## MgLi2SiSSe3 in Cm
SCAN+rVV10 results
E_form: -1.18 eV per atom

## AuCd-type MoPt, uniaxial strain ε = -0.5% along [001]
LDA (VWN) results
density of states within about 0.2 eV of the Fermi energy: 0.758 states/eV per atom
avg. Fermi velocity v_F: 3.644 10⁵ m/s

## ω-Ti, uniaxial strain ε = -2.4% along [1-100]
DFT (r2SCAN) results
volume: 16.8 A^3/atom
measured: unstrained Ti (P63/mmc): volume 17.64 Å³/atom (diffraction)

## NiAu2Zn3 in P4/mmm
hybrid DFT (HSE06) results
volume: 14.6 A^3/atom